Computed values

| compound | space group | system | functional | volume [Å³ per atom] | lab value |
|---|---|---|---|---|---|
| CuAu-ordered GaInSb2 | No. 115 | - | DFT-LDA | 30.7 | - |
| monoclinic AlGaIn2S6 | No. 8 | - | MACE-MPA-0+D3(BJ) (machine-learned potential) | 20.8 | - |
| monoclinic Co2O7SiW | No. 8 | - | DFT (PBEsol) | 11.9 | - |
| orthorhombic GePd2Si | No. 26 | [001] axis strained uniaxially by +1% | DFT (PBEsol) | 15.2 | - |
| hexagonal Br3CsV | No. 194 | +3% equibiaxial strain in (0001) | PET-OMat-S+D3(BJ) (machine-learned potential) | 33.1 | unstrained Br3CsV (P63/mmc): volume 31.36 Å³/atom (diffraction) |
| trigonal cadmium(II) chloride | No. 164 | - | DFT-LDA | 22.2 | CdCl2 (R-3m): volume 24.94 Å³/atom (diffraction) |
| Zr2HfTiO8 | Immm | -0.8% biaxial strain in the (001) plane | DFT (PBEsol) | 11.9 | - |
| stannite Cu2HgSiTe4 | - | -1.2% equibiaxial strain in (001) | MACE-MPA-0 (machine-learned potential) | 28.9 | - |
| rhombohedral B2NP | No. 160 | -2% equibiaxial strain in (0001) | PET-MAD-S 1.6 (machine-learned potential) | 8.5 | - |
| tetragonal tungstic oxide | No. 129 | +1.5% equibiaxial strain in (001) | DFT (PBEsol) | 14.2 | unstrained WO3 (P4/nmm): volume 13.83 Å³/atom (diffraction) |
| orthorhombic Pb2SSe | No. 25 | - | DFT (PBE) | 28.8 | - |
| monoclinic MgO5Zn4 | No. 8 | -2.4% equibiaxial strain in (100) | rigid-ion Morse (force field) | 11.5 | - |